Simulation summary

Q: What does r2SCAN give for TaIrGe (F$\bar{4}$3m)?
A: The lattice constant a is 5.984 Å, the ρ is 13.82 g/cm^3, the mean nearest-neighbor separation is 2.591 Å and the minimum atomic pair distance r$_{min}$ is 2.591 Å.
As measured, it has a = 5.966 Å (cubic half-Heusler (LiAlSi-type), powder XRD).

Task: estimate the PBEsol result for FePdMnNi (C2/m) (remark: doubtful).
Answer: lattice constant a 4.448 Å, lattice parameter b 2.565 Å, c 16.61 Å, ρ 9.713 g/cm^3, mean nearest-neighbor separation 2.477 Å and avg. distance from Fe to its 12 NNs 2.507 Å

Task: estimate the r2SCAN result for a substitutional Bi impurity at the Zn site (Bi$_{Zn}$) in ilmenite-type ZnSiO$_{3}$ (R$\bar{3}$) (1 in 8).
Answer: lattice constant a 4.782 Å, c 14.65 Å, average of the 3 shortest interatomic distances from the doping site 2.211 Å and ΔV$_{atom}$/V$_{atom}$ 7.483 %

Task: estimate the PBEsol result for a substitutional Cd impurity at the Zn site (Cd$_{Zn}$) in Co$_{3}$ZnC (Pm$\bar{3}$m) (12.5% Cd).
Answer: lattice constant a 3.695 Å, average of the 12 shortest interatomic distances from the doping site 2.677 Å and ΔV$_{atom}$/V$_{atom}$ 0.932 %